According to HSE06, AuSn (#139) (remark: doubtful: it includes the strain energy of another functional's geometry) has an energy of formation of 0.0 eV/atom. In the lab, AuSn (P63/mmc) shows a formation enthalpy of -30.5 kJ/mol (at 273 K, by metal solution calorimetry).
According to HSE06, CuAg (P4/nmm) (remark: doubtful: it includes the strain energy of another functional's geometry) has an energy of formation of 0.1 eV/atom.
At the r2SCAN level, La2NiZn (#225) shows an energy of formation of -0.2 eV/atom.
According to LDA, Zr2VCN (C2) has an energy of formation of -1.1 eV/atom.
At the vdW-DF-C09 level, In3MgPd2 (#191) shows an energy of formation of -0.2 eV/atom.
At the LAK level, Ba2OSnSr (#123) shows an energy of formation of -1.6 eV/atom.
At the HSE06 level, BeO2Rb2 (#72) shows an energy of formation of -1.7 eV/atom.
According to r2SCAN, BiBr6CsPb (#149) has an energy of formation of -1.3 eV/atom.
At the HSE06 level, Ca2MgPt2 (#71) (remark: doubtful: it includes the strain energy of another functional's geometry) shows an energy of formation of -0.9 eV/atom.
At the PET-OMat-S (machine-learned potential) level, Ag5CdHf6 (#35) shows an energy of formation of -0.1 eV/atom.
At the AM05 level, Ba3CaClSbTe2 (#71) shows an energy of formation of -1.6 eV/atom.
According to BEEF-vdW, Pd5V (#65) has an energy of formation of -0.2 eV/atom.
According to HSE06, TiMoAgAl (Pmmm) (remark: doubtful: it includes the strain energy of another functional's geometry) has an energy of formation of -0.1 eV/atom.
According to PBEsol, AlGa2O6Rb3 (#12) has an energy of formation of -1.9 eV/atom.
At the SOGGA level, SiTaTi (#69) shows an energy of formation of -0.7 eV/atom.
At the LDA level, Ga2InN6Sc3 (#156) (remark: doubtful: it includes the strain energy of another functional's geometry) shows an energy of formation of -1.3 eV/atom.
According to LDA, ZrTiMoPd (F-43m) has an energy of formation of -0.4 eV/atom.
According to r2SCAN+SOC, GaAl3N3As (Cm) has an energy of formation of -0.8 eV/atom.
At the r2SCAN+rVV10 level, PtRuScZr (#216) shows an energy of formation of -0.9 eV/atom.
At the PBEsol level, BaNaP (#189) shows an energy of formation of -0.8 eV/atom.
According to r2SCAN, Al4O8Sn (#12) has an energy of formation of -2.9 eV/atom.
According to SevenNet-l3i5 (machine-learned potential), AgAl4Ni3 (#65) (remark: doubtful: it relaxed to a cell whose proportions differ from the given one's by over 8%) has an energy of formation of -0.5 eV/atom.
At the r2SCAN level, ordered Ge0.5Sn0.5PbC (#119) shows an energy of formation of 1.0 eV/atom.
According to rev-vdW-DF2, BMo2Si (#194) (remark: doubtful: it includes the strain energy of another functional's geometry) has an energy of formation of -0.3 eV/atom.
At the AM05 level, MgNi4Zr (#216) shows an energy of formation of -0.4 eV/atom.
According to PBEsol, KIF6 (R-3) has an energy of formation of -2.0 eV/atom.
At the r2SCAN level, ordered PbZr0.5Ti0.5O3 (#8) shows an energy of formation of -2.6 eV/atom.
According to r2SCAN, Cu3RuTi4 (#99) has an energy of formation of -0.2 eV/atom.
At the SCAN level, LaPtGa2Al (Imm2) (remark: doubtful: it includes the strain energy of another functional's geometry) shows an energy of formation of -1.1 eV/atom.
At the LDA level, Cd3S2Se (#71) shows an energy of formation of -0.5 eV/atom.
At the MACE-MPA-0 (machine-learned potential) level, K2AgNbO4 (I-4) shows an energy of formation of -2.0 eV/atom.
At the SOGGA11 level, Na3Cu2AuC6 (C2/m) shows an energy of formation of 0.3 eV/atom.